rock-salt tantalum(IV) carbide by r²SCAN, from the Fermi surface → average Drude plasma frequency 8.48 eV [expt.: plasma energy 7.9 eV (fit to optical phase data)]
Au2InGa2 [P63/mmc] by r²SCAN, from the Fermi surface → average Drude plasma frequency 6.43 eV
Ga₄IrSr [No. 51] by r²SCAN, from the Fermi surface → average Drude plasma frequency 3.80 eV
Sc₃SiC [No. 221] by r²SCAN, from the Fermi surface → average Drude plasma frequency 3.15 eV
3R-tantalum carbosulfide by r²SCAN, from the Fermi surface → average Drude plasma frequency 4.17 eV
In₄SrLi [No. 71] by r²SCAN, from the Fermi surface → average Drude plasma frequency 4.15 eV
Pb₃Au [No. 221] by r²SCAN, from the Fermi surface → average Drude plasma frequency 6.66 eV
antiperovskite PbLa₃C by r²SCAN+rVV10, from the Fermi surface → average Drude plasma frequency 2.94 eV
Be₂Ni [No. 139] by r²SCAN, from the Fermi surface → average Drude plasma frequency 6.62 eV
AuNiHf [No. 187] by r²SCAN, from the Fermi surface → average Drude plasma frequency 5.34 eV
GaSc₂Si [No. 11] by r²SCAN, from the Fermi surface → average Drude plasma frequency 3.58 eV
In3Se2S2 [R-3m] by r²SCAN+rVV10, from the Fermi surface → average Drude plasma frequency 3.39 eV